Crystal & Space group & System & Functional & Remark & Result & measured \\
\hline
monoclinic ZnHg$_{2}$S$_{2}$Se & C2 & - & vdW-DF2 & doubtful: it relaxed to a cell whose proportions differ from the given one's by over 8% & volume 27 Å³ per atom & - \\
tetragonal CdInAlSe$_{4}$ & I-4 & - & CAM-B3LYP & - & calculated smallest direct gap 4.830 eV & - \\
orthorhombic Mn$_{2}$Zn$_{3}$Al$_{3}$ & Pmmm & - & r²SCAN & - & formation energy -0.2 eV per atom & - \\
cubic Mn$_{2}$IrIn & F-43m & - & SevenNet-l3i5 (machine-learned potential) & without LO-TO splitting & highest zone-center phonon 217 cm⁻¹ & - \\
triclinic C$_{10}$H$_{8}$I$_{2}$F$_{2}$N$_{2}$Pt & P-1 & P = 0.5 GPa & rVV10 & doubtful & hole mass (harmonic mean over directions) 2.213 m_e & - \\
CaIn2CdCl6 & R3 & - & AM05 & - & calculated smallest direct gap 3.299 eV & - \\
wolframite-type MgWO4 & P2/c & -1.5% uniaxial strain along [010] & HSE06 & - & lattice constant a 4.714 Å; lattice constant b 5.598 Å; lattice constant c 4.944 Å; density 6.927 g/cm³; mean distance to the nearest neighbour 1.871 Å; shortest distance from W to its first shell of neighbours 1.788 Å & MgWO4 (P2/c): a = 4.689, b = 5.675, c = 4.929 Å (on the paper's own axes); unstrained MgWO4 (P2/c): density 6.89 g/cm³ \\
hexagonal InGaS$_{3}$ & P6$_{1}$ & P = 4.5 GPa & GAM & - & calculated band gap 2.7 eV & InGaS3 (P61) at ambient pressure: band gap 2.73 eV (imaging spectroscopic ellipsometry) \\
monoclinic Li$_{2}$Se$_{2}$SbPS$_{2}$ & Pm & - & GGA-PBEsol & - & formation energy -0.6 eV per atom & - \\
monoclinic MnFe$_{2}$SiGe & P2/m & - & PET-OMat-S (machine-learned potential) & - & volume 13 Å³ per atom & - \\
tetragonal In$_{5}$P$_{2}$As$_{3}$ & I-4m2 & - & PET-MAD-S 1.6 (machine-learned potential) & - & formation energy -0.4 eV per atom & - \\
Sc2S2Se & R-3m & - & LDA & - & electron effective mass 0.77 electron masses & - \\
tetragonal Nb$_{5}$W$_{4}$Co & P4/mmm & - & r2SCAN+rVV10 & not the ground state; doubtful & density of states within about 0.2 eV of the Fermi level 0.710 states/eV per atom & - \\
orthorhombic AgZn$_{5}$ & Cmmm & uniaxial strain ε = -2.25% along [010] & HSE06 & - & volume 15 Å³ per atom & - \\
CoTeBr & P21/m & - & r2SCAN+rVV10 & - & hole mass (harmonic mean over directions) 1.542 m_e; shear modulus (Hill average) 19.70 GPa; Young's modulus (Hill average) 49.70 GPa; Poisson's ratio (Hill average) 0.262 & - \\
tetragonal Hf$_{4}$NbFe$_{5}$ & P4/mmm & magnetic moments reversed on every other (100) plane & GGA-PBEsol & - & calculated band gap 0.0 eV & - \\
trigonal ZrTaNb & P3m1 & - & HSE06 & doubtful: it includes the strain energy of another functional's geometry & formation energy 0.1 eV per atom & - \\
Cs2CeCl6 & P-3m1 & - & r2SCAN+rVV10 & - & calculated smallest direct gap 1.971 eV & - \\
C8H8Br4 & P21/c & - & MS1 & - & hole mass (harmonic mean over directions) 1.628 m_e & - \\
monoclinic Zr$_{3}$RuSi$_{3}$ & C2/m & - & r²SCAN & - & volume 17 Å³ per atom & - \\
orthorhombic Nb$_{2}$V$_{2}$PdIn & Cmm2 & - & r2SCAN-L & - & density of states within about 0.4 eV of the Fermi level 0.827 states/eV per atom & - \\
tetragonal Ba$_{2}$ZrGeO$_{6}$ & I4/mmm & - & HSE06 & - & calculated band gap 5.7 eV & - \\
rhombohedral Ni$_{2}$Cu$_{4}$Al & R3m & biaxial ε$_{∥}$ = -1.6%, (0001) plane & GGA-PBEsol & - & volume 11 Å³ per atom & - \\
monoclinic Pt$_{2}$Ni$_{3}$B$_{2}$ & C2/m & P = 4.5 GPa & r²SCAN & - & reflectance at 589 nm 59.28 %; refractive index at 589 nm 2.564; extinction coefficient at 589 nm 3.533; refractive index at 193 nm 1.860; extinction coefficient at 193 nm 1.667 & - \\